First-principles data

PBEsol predicts that AgHV2O6 (R3) has a computed VBM–CBM gap of 1.01 eV.

PBE predicts that TiNb2TaC4 (P2/m) (+1.6% biaxial strain in the (010) plane, other dimensions held) has a computed VBM–CBM gap of 0.00 eV.

HSE06 predicts that a two-dimensional structure of titanium dibromide (-1.2% uniaxial strain along a shortest lattice vector) has a computed VBM–CBM gap of 0.87 eV.

When unstrained HfO2 (monoclinic, P21/c) is measured, the band gap is 5.8 eV. PW91 predicts that hafnium oxide (P42/nmc, #137) (-3% biaxial strain in the (110) plane, other dimensions held) has a computed VBM–CBM gap of 4.60 eV.

PBE gives LiNa2SbI6 (P4/m, #83) a computed VBM–CBM gap of 0.23 eV.

PBE gives Hf2ZrV (Imm2, #44) (+1% biaxial strain in the (001) plane) a computed VBM–CBM gap of 0.00 eV.

HSE06 gives HfTiSi2O8 (Pmmm, #47) a computed VBM–CBM gap of 3.12 eV.

PBE gives RhNi2Cu2 (I4/mmm, #139) a computed VBM–CBM gap of 0.00 eV.

HSE06@PBE predicts that Zr3Si3N8 (Pm, #6) (on the lattice of Ge3Si3N8) has a computed VBM–CBM gap of 3.25 eV.

In experiments on Cu2Se (phase not stated), the band gap is 1.4 eV. WC predicts that Cu2Se (Pn-3m) has a computed VBM–CBM gap of 1.63 eV.

PBE0@PBE predicts that Al5GaAs4Sb2 (P1, #1) (-2% biaxial strain in the (100) plane) has a computed VBM–CBM gap of 2.05 eV.

Experiment gives KAg3Se2 (C2/m) a band gap of 1.0 eV (powder, UV-vis spectroscopy). PBEsol gives KAg3Se2 (C2/m, #12) a computed VBM–CBM gap of 0.00 eV.

PBE predicts that SnGe3O8 (Pmmm) (+1.5% biaxial strain in the (001) plane) has a computed VBM–CBM gap of 0.41 eV.

When Zr3N4 (I-43d) is measured, the band gap is 1.6 eV (cubic Th3P4 type, direct; spectroscopy combined with theory, soft X-ray spectroscopy). HSE06@PBE predicts that Th3P4-type zirconium(IV) nitride has a computed VBM–CBM gap of 1.90 eV.

r2SCAN+D3(BJ) predicts that Sb2As2Se3Te3 (Pm) has a computed VBM–CBM gap of 0.24 eV.

HSE06@PBE gives a two-dimensional structure of Tl4O3 a computed VBM–CBM gap of 1.54 eV.

r2SCAN gives CoNiSbI (P3m1, #156) a computed VBM–CBM gap of 0.00 eV.

HSE03 gives MgAgAs-type ScAuSn a computed VBM–CBM gap of 0.18 eV.

HSE06 gives ordered AlSe0.75S0.25 (P3m1, #156) a computed VBM–CBM gap of 1.85 eV.

PBE gives KLaTi2O6 (Amm2, #38) a computed VBM–CBM gap of 2.11 eV.

PBE predicts that MgLa6Al (P4/mmm, #123) (+2% uniaxial strain along [001]) has a computed VBM–CBM gap of 0.00 eV.

r2SCAN+D3(BJ) gives Mg2SnGeO6 (R3, #146) (at 4 GPa) a computed VBM–CBM gap of 4.07 eV.

revPBE predicts that scandium tantalate (Cmc21, #36) (+1% biaxial strain in the (001) plane) has a computed VBM–CBM gap of 3.36 eV.

In experiments on unstrained Mo2N (phase not stated), the band gap is 0 eV (a metal, no gap). PBE gives tetragonal dimolybdenum nitride (+1% biaxial strain in the (110) plane) a computed VBM–CBM gap of 0.00 eV.

As measured, Ga0.5In0.5As (alloy) has a band gap of 0.8 eV (polycrystal, 100 K, direct, n = 5e16 to 2.5e18 cm-3, photoconductivity). r2SCAN0 predicts that CuAu-type Ga0.5In0.5As (-0.5% biaxial strain in the (001) plane) has a computed VBM–CBM gap of 1.61 eV.

LDA gives Pb2ZrSnO6 (I4/m, #87) a computed VBM–CBM gap of 2.23 eV.

GW (G0W0@PBE) gives beta-Y2Si2O7 (C2/m) a computed VBM–CBM gap of 6.86 eV.

PBE+D3 predicts that K2AgGaF6 (Fm-3m, #225) has a computed VBM–CBM gap of 2.14 eV.

PBE predicts that KCaCO3F (P-6m2) (+2% biaxial strain in the (0001) plane) has a computed VBM–CBM gap of 4.27 eV.

r2SCAN gives BiNbSe4 (Cmmm, #65) a computed VBM–CBM gap of 0.00 eV.

vdW-DF-cx gives Y2ScAlN4 (R-3m, #166) a computed VBM–CBM gap of 0.28 eV.

Experiment gives AlP (phase not stated) a band gap of 2.5 eV (rounded value). PBE+D2 predicts that 2H-aluminum phosphide has a computed VBM–CBM gap of 1.94 eV.